formula & symmetry & system & expt. & method & remark & result \\
\hline
beta-AuSe & - & - & volume 23.02 Å³/atom (diffraction) & r²SCAN+rVV10 & - & cell volume per atom 23.4 Å³/atom \\
Sr2BN2F & No. 62 & - & - & DFT (r2SCAN) & - & dν/dP of the highest-wavenumber mode 9.8 cm-1/GPa; mode Grüneisen parameter γ of the highest optical phonon 0.40; min. Grüneisen γ (modes ≥ 50 cm-1) -1.4; bulk modulus 73 GPa \\
BaZnCr2O8 & No. 148 & at a temperature of 600 K & - & DFT (r2SCAN) & - & phononic part of the thermal conductivity for heat flow along the crystallographic a axis 1.3 W m⁻¹ K⁻¹; phonon thermal conductivity along b 1.3 W m⁻¹ K⁻¹; c-axis lattice thermal conductivity 0.92 W m⁻¹ K⁻¹ \\
CaTiIrO6 & P-31c & - & - & DFT (r2SCAN) & has imaginary modes & most negative phonon frequency -56 cm⁻¹; highest lattice vibrational frequency 712 cm⁻¹ \\